Computed values

When tetragonal B2AsN (P-4m2, tetragonal) ((001) plane strained biaxially by +1.5%, remaining dimensions unchanged) is calculated with HSE06, the calculated Eg^dir is 0.712 eV, the strain energy per atom is 6.682 meV atom⁻¹ and the average in-plane stress (tensile positive) is 7.306 GPa.

In the lab, AlN (F-43m) shows a smallest direct gap of 5.93 eV (film, spectroscopic ellipsometry). We ran GW (G0W0 from HSE06) on cubic AlN (F-43m, cubic) (+1.5% uniaxial deformation along [111], cell otherwise fixed) and found that its calculated Eg^dir is 6.288 eV.

We ran GW (G0W0 from HSE06) on tetragonal BaO2 (I4/mmm, tetragonal) (-3% (110) biaxial strain) and found that its calculated Eg^dir is 4.336 eV.

We ran M06-SX on orthorhombic AgTlTe (Pnma, orthorhombic) and found that its calculated Eg^dir is 1.274 eV.

We ran M06-SX on Zn4Sb2IBr (I-4) and found that its calculated Eg^dir is 2.029 eV.

We ran B3PW91 on GaAl2As3 (Imm2) (at 2 GPa) and found that its calculated Eg^dir is 2.778 eV.

Experimentally, PbS0.5Se0.5 (alloy, Fm-3m) at ambient pressure has a band gap of 0.33 eV (300 K). We ran DSH on tetragonal Pb2SSe (I41/amd, tetragonal) (2 GPa) and found that its calculated Eg^dir is 0.408 eV.

As measured, HfSe2 (1T, P-3m1) at ambient pressure has a smallest direct gap of 2.02 eV (reflectivity). When HfSe2 (R-3m) (at 2 GPa) is calculated with LMBJ, the calculated Eg^dir is 1.999 eV.

When rhombohedral KAl2NbO6 (R3, rhombohedral) is calculated with r²SCAN, the calculated Eg^dir is 3.496 eV.

We ran r2SCAN0 on anti-Ruddlesden–Popper Ca4As2O and found that its calculated Eg^dir is 3.222 eV.

We ran HSE06 on Ag2CO3 (P21/m) and found that its calculated Eg^dir is 2.700 eV.

We ran HSE06 on orthorhombic Mg2Cd3S2Te3 (Imm2, orthorhombic) and found that its calculated Eg^dir is 1.717 eV and its harmonic average of the effective mass of holes over crystal directions is 0.503 m₀.

Measurements on Ag2CdGeS4 (Pna21) find a band gap of 2.32 eV (UV/vis/NIR diffuse reflectance). We ran HSE06 on Ag2CdGeS4 (I-4) and found that its calculated Eg^dir is 1.944 eV.

We ran mBJ on brownmillerite-type Sr2In2O5 (+1.2% (100) biaxial strain) and found that its calculated Eg^dir is 2.743 eV.

When tetragonal Ba3PtO4 (I4/mmm, tetragonal) (-0.5% (001) biaxial strain) is calculated with DD-r2SCANH, the calculated Eg^dir is 3.611 eV.

We ran r²SCAN on tetragonal KNa2CuO2 (I4mm, tetragonal) and found that its calculated Eg^dir is 2.337 eV.

When trigonal Al2Tl2SSe3 (P3m1, trigonal) (-3% (0001) biaxial strain) is calculated with HISS, the calculated Eg^dir is 1.637 eV, the strain energy per atom is 17.82 meV atom⁻¹ and the average in-plane stress (tensile positive) is -4.407 GPa.

We ran optB88-vdW on In4GaAlP6 (P3m1) and found that its calculated Eg^dir is 0.468 eV.

We ran HSE06 on rhombohedral GeAs2Te4 (R-3m, rhombohedral) (-3.6% uniaxial deformation along [1-100], cell otherwise fixed) and found that its calculated Eg^dir is 0.424 eV.

Experimentally, GaAl2N3 (alloy, P63mc) has a band gap of 4.87 eV (film, optical transmittance and reflectance). When hexagonal GaAl2N3 (P63mc, hexagonal) (-1% (0001) biaxial strain) is calculated with HSE06, the calculated Eg^dir is 4.626 eV.

We ran TPSSh on cubic Na3PTe4 (I-43m, cubic) and found that its calculated Eg^dir is 0.379 eV.

Measurements on unstrained Cu2ZnGeSe4 (I-4) find a band gap of 1.38 eV (powder, diffuse reflectance). We ran PBEsol0 on stannite Cu2ZnGeSe4 (I-42m, tetragonal) (-3.6% uniaxial deformation along [100]) and found that its calculated Eg^dir is 1.522 eV, its strain energy per atom is 4.480 meV atom⁻¹ and its σ_uniaxial (tensile > 0) is -1.781 GPa.

We ran LDA on monoclinic KMgCuS2 (P2/c, monoclinic) (sheared by +3% between the [001] and [010] axes) and found that its calculated Eg^dir is 2.465 eV.

We ran EV93 on trigonal Zn2SSe (P3m1, trigonal) (1 GPa) and found that its calculated Eg^dir is 2.256 eV.